{"compound": "Fe1 Mn1 O8 Ti4", "space_group": "F-43m", "system": "-2% (001) biaxial strain", "method": "SevenNet-0 (machine-learned potential)", "volume [Å³/atom]": 11}
{"compound": "Cd4 Se1 Sn1 Te4", "space_group": "Cm", "system": "using the SnGe4SeTe4 cell parameters", "method": "LDA", "density of states within about 0.2 eV of the Fermi level [states/eV per atom]": 0.174}
{"compound": "Co6 Ge6 Ti1", "space_group": "P6/mmm", "method": "rev-vdW-DF2", "density of states within about 0.4 eV of the Fermi level [states/eV per atom]": 0.779}
{"compound": "ordered Zn0.5Hg0.5S0.5Se0.5", "space_group": "Pmm2", "system": "+3% (001) biaxial strain", "method": "PBEsol", "energy relative to the unstrained cell [meV/atom]": 7.459, "mean in-plane stress, positive in tension [GPa]": 1.667}
{"compound": "Li1 N2 P1", "space_group": "I-42d", "system": "-1.5% (001) biaxial strain", "method": "optB88-vdW", "volume [Å³/atom]": 9, "lab value": "unstrained Li1 N2 P1 (I-42d): volume 9.31 Å³/atom (diffraction)"}
{"compound": "Zr2SnSiO8", "space_group": "I-4m2", "method": "HSE06@PBE", "calculated smallest direct gap [eV]": 5.185}
{"compound": "B1 N1", "space_group": "Fmm2", "method": "non-SCC DFTB+LJ (tight binding)", "calculated band gap [eV]": 3.7, "lab value": "B1 N1 (h-B1 N1, P63/mmc): band gap 5.9 eV (approximate)"}
{"compound": "N3 O4 Sc3 Si2", "space_group": "I-4m2", "method": "r2SCAN", "lattice constant a [Å]": 3.496, "lattice constant c [Å]": 18.60, "density [g/cm³]": 4.341, "mean distance to the nearest neighbour [Å]": 1.914}
{"compound": "Sb1 Te4 Y1", "space_group": "P-6m2", "system": "pressurized to 4.5 GPa", "method": "PBE", "lattice constant a [Å]": 4.133, "lattice constant c [Å]": 12.25, "density [g/cm³]": 6.605, "mean distance to the nearest neighbour [Å]": 3.022, "shortest distance from Te to its first shell of neighbours [Å]": 2.989, "longest distance from Te to its first shell of neighbours [Å]": 3.055}
{"compound": "L10 PtZn", "space_group": "P4/mmm", "method": "RPBE", "elastic Debye temperature [K]": 277.4}
{"compound": "B2 AlPd", "space_group": "Pm-3m", "system": "uniaxial strain ∥ [110]: +1.6%", "method": "PBEsol", "density [g/cm³]": 7.823, "mean distance to the nearest neighbour [Å]": 2.626, "shortest distance from Pd to its first shell of neighbours [Å]": 2.626, "longest distance from Pd to its first shell of neighbours [Å]": 2.654, "mean transverse strain [%]": -0.527, "lab value": "unstrained AlPd (cubic, Pm-3m): density 7.812 g/cm³ (phase stable above 1128 K, X-ray)"}
{"compound": "C1 O8 Si2 Sn1", "space_group": "Immm", "method": "PBE", "lowest optical phonon at the zone centre (negative if imaginary) [cm⁻¹]": -468.9}
{"compound": "Al1 Cd22 Gd6", "space_group": "Fm-3m", "method": "PBE+U", "largest spin moment on one atom [μB]": 7.000}
{"compound": "ordered Sc0.5In0.5N", "space_group": "R-3m", "system": "-2.4% (0001) biaxial strain", "method": "PET-OMAD-S (machine-learned potential)", "volume [Å³/atom]": 11}
{"compound": "Al2PSb", "space_group": "P3m1", "system": "-1.5% uniaxial strain along [11-20]", "method": "r2SCAN", "remark": "without LO-TO splitting", "top optical phonon [cm-1]": 417}
{"compound": "HfMoP2", "space_group": "Imm2", "method": "PBEsol", "density of states within about 0.2 eV of the Fermi level [states/eV per atom]": 0.199, "mean Fermi velocity [10⁵ m/s]": 2.999}